[GGA-PBE] quartz-type gallium arsenate, biaxial ε∥ = +3%, (112̄0) plane: volume = 15.2 Å³/atom; vs measured: unstrained GaAsO4 (P3121): volume = 13.63 Å³/atom (293 K, diffraction)
[PW91] ordered CoGe₀.₅Si₀.₅ (space group P2₁, #4): volume = 11.7 Å³/atom